DFT results

* W3Se5S, sheet, biaxial in-plane strain ε = +1%: HSE06@PBE computed minimum direct band gap 2.127 eV
* Al2PAs (space group P-4m2), sheared by +1.8% between the [100] and [001] axes: DFT (PBEsol) computed minimum direct band gap 1.283 eV
* 4H-silicon carbide, -2.4% [0001] uniaxial strain: DFT (PBE) computed minimum direct band gap 3.335 eV; vs experimental value: unstrained SiC (cubic, F-43m): smallest direct gap 6.0 eV (300 K)
* MgGeO3 (space group C2/m), +3% biaxial strain in the (001) plane: DFT (PBE) computed minimum direct band gap 2.324 eV; vs experimental value: unstrained MgGeO3 (Pbca): optical gap 5.68 eV (polycrystal, 295 K, diffuse reflectance)
* Ba2HgB2O6 (space group R-3m), at p = 5 GPa: DFT (PBE) computed minimum direct band gap 1.918 eV
* HfZr3O8 (space group C222), -1.5% (100) biaxial strain: r2SCAN meta-GGA computed minimum direct band gap 4.619 eV
* ScAlN2 (space group P4/mmm), -2.4% (100) biaxial strain: GW (G0W0 from LDA) computed minimum direct band gap 1.431 eV
* wurtzite SiGe: GFN1-xTB (tight binding) computed minimum direct band gap 1.050 eV
* cubic lead zirconate: HSE06@PBE computed minimum direct band gap 3.496 eV
* high quartz (silica): DFT (PBE) computed minimum direct band gap 5.753 eV; vs experimental value: SiO2 (P42/mnm): optical gap 8.75 eV (single crystal, 290 K, optical absorption threshold)
* GeSi5 (space group P3m1): DFT-LDA computed minimum direct band gap 1.356 eV
* AsSI (space group Pnma), +2% biaxial strain in the (001) plane: PBE0@PBE computed minimum direct band gap 2.933 eV
* Mo2SeS3, sheet, biaxial in-plane strain ε = +0.8%: r2SCAN meta-GGA computed minimum direct band gap 1.807 eV
* lead(II) oxide (PbO), sheet, biaxial in-plane strain ε = +0.5%: HSE06@PBE computed minimum direct band gap 3.627 eV
* B4 magnesium sulfide: HSE06@PBE computed minimum direct band gap 4.364 eV
* potassium antimonide (K3Sb) (space group P63/mmc): HSE06@PBE computed minimum direct band gap 0.978 eV; vs experimental value: band gap 1.1 eV (α)
* InGaS2, sheet, biaxial in-plane strain ε = +2%: HSEsol computed minimum direct band gap 2.327 eV
* Y3NbO7 (space group Cmmm), at p = 20 GPa: PW91 computed minimum direct band gap 2.663 eV
* Sb4Se5S, sheet, -0.8% in-plane uniaxial strain perpendicular to the shortest lattice vector: PBE0@PBE computed minimum direct band gap 2.254 eV
* cubic cesium hexafluoroaluminate, uniaxial strain ∥ [110]: +1%, transverse dimensions constant: PBE0@PBE computed minimum direct band gap 9.531 eV
* WMoSeS2Te, sheet, +0.8% uniaxial strain along a shortest lattice vector: HSE06@PBE computed minimum direct band gap 2.192 eV
* rock salt cesium chloride (space group Fm-3m): PBEsol+D3 computed minimum direct band gap 5.069 eV; vs experimental value: CsCl (CsCl type, Pm-3m): band gap 8.3 eV (mostly low-temperature values)
* Ge2Si (space group C2/m), -0.5% (001) biaxial strain: B3PW91 computed minimum direct band gap 2.174 eV
* PdSeO3, sheet: HSE06 hybrid DFT computed minimum direct band gap 3.247 eV
* wurtzite aluminum phosphide (space group P63mc): PBEsol+D3 computed minimum direct band gap 2.373 eV; vs experimental value: AlP (zincblende, F-43m): smallest direct gap 3.62 eV (298 K)
* PbHg2SeTe2 (space group Imm2), on the lattice of PbCd2SeTe2: PW91 computed minimum direct band gap 0.507 eV
* lanthanum gallate (LaGaO3) (space group Pm-3m): HSE06 hybrid DFT computed minimum direct band gap 4.973 eV; vs experimental value: LaGaO3 (Pnma): band gap 4.4 eV
* BiSbO3 (space group R-3): HSE06@PBE computed minimum direct band gap 3.622 eV
* Ba3CdV2O9 (space group P-3m1): DFT (PBE) computed minimum direct band gap 1.438 eV
* SnHgSTe (space group R3m): SCAN (remark: doubtful: the gap is so narrow that the bands may be crossed or inverted) computed minimum direct band gap 0.132 eV
* AlInO3 (space group R-3c): PW91 computed minimum direct band gap 1.986 eV
* WMo3Te8 (space group P-6m2), +3% uniaxial strain along [1-100]: rev-vdW-DF2 computed minimum direct band gap 0.769 eV